Calculated properties

## cubic AlN (F-43m)
PET-OMat-S+D3(BJ) (machine-learned potential) results
volume: 10.4 Å³ per atom
measured: AlN (P63mc): volume = 10.43 Å³/atom (diffraction)

## rock-salt GeTe
SevenNet-l3i5 (machine-learned potential) results
volume: 27.2 Å³ per atom
measured: volume = 26.81 Å³/atom (diffraction)

## TiGeO4 (P6_3mc)
DFT-PBEsol results
remark: doubtful
volume: 22.6 Å³ per atom

## Hf3SiO8 (R-3)
DFT-PBE results
remark: doubtful
volume: 10.6 Å³ per atom

## CuAu-ordered In0.5Ga0.5P
PET-OMAD-S (machine-learned potential) results
volume: 22.7 Å³ per atom

## ZrSnGeSiO8 (Pm)
rigid-ion Morse (force field) results
volume: 10.6 Å³ per atom

## AlIn3Ga2Sb6 (P1)
DFT-r2SCAN results
volume: 32.0 Å³ per atom

## TiRuGe (P4/nmm)
DFT-PBEsol results
volume: 15.7 Å³ per atom

## InAlGa4N6 (Cm)
DFT-PBEsol results
volume: 11.9 Å³ per atom

## hexagonal Ti3Sn
PET-MAD-S 1.6 (machine-learned potential) results
volume: 18.0 Å³ per atom

## Al2InGaN4 (Cm)
DFT-r2SCAN results
volume: 11.9 Å³ per atom

## Cd3HgZnTe5 (Cm)
DFT-PBE results
volume: 35.0 Å³ per atom

## ordered Mg0.8Zn0.2O (Immm)
PBEsol+D3(BJ) results
volume: 9.3 Å³ per atom

## MoAl5 (P6_322)
MACE-MPA-0 (machine-learned potential) results
volume: 15.2 Å³ per atom
measured: volume = 15.43 Å³/atom (diffraction)

## InAlGa2O6 (Cm)
SevenNet-0 (machine-learned potential) results
volume: 11.5 Å³ per atom

## RuCoSi2 (P2_1)
PET-OMat-S (machine-learned potential) results
volume: 12.1 Å³ per atom